Computed values

Q: What does PET-MAD-S 1.6 (machine-learned potential) give for SnGeO4 in I41md (+1.5% biaxial strain parallel to (001))?
A: The mean atomic volume is 11.0 A^3/atom.

Task: estimate the PBE result for GeSiO4 in C2 (under 12 GPa pressure).
Answer: mean atomic volume 12.2 A^3/atom

Q: What does PBE give for RbKLa2Se4 in C2/m?
A: The mean atomic volume is 33.8 A^3/atom.

Q: What does optB88-vdW give for Ga2TeSe in R3m?
A: The mean atomic volume is 28.3 A^3/atom.

Q: What does PBEsol give for AgBiO2 in R-3m?
A: The mean atomic volume is 18.1 A^3/atom.

Q: What does PBEsol give for HfZr2O6 in P-3m1 (under 2 GPa pressure)?
A: The mean atomic volume is 10.7 A^3/atom.

Task: estimate the r2SCAN result for HfNb3 in P-6m2.
Answer: mean atomic volume 19.3 A^3/atom

Task: estimate the PBEsol result for wurtzite AlSb in P63mc (+2.4% biaxial strain in the (11-20) plane).
Answer: mean atomic volume 30.1 A^3/atom
In experiments on unstrained AlSb (F-43m), the volume is 28.86 Å³/atom (diffraction).

Task: estimate the PBE result for Ba2Au3Sb3O8 in R32.
Answer: mean atomic volume 16.7 A^3/atom

Task: estimate the PET-OMat-S (machine-learned potential) result for WMoO6 in Fm-3m (+1% uniaxial strain along [111]).
Answer: mean atomic volume 14.2 A^3/atom

Task: estimate the PET-MAD-S 1.6+D3(BJ) (machine-learned potential) result for MgZnO2 in P-4m2 (+2.4% biaxial strain parallel to (100)).
Answer: mean atomic volume 12.0 A^3/atom

Task: estimate the PET-OMat-S (machine-learned potential) result for zinc-blende GaBi.
Answer: mean atomic volume 33.9 A^3/atom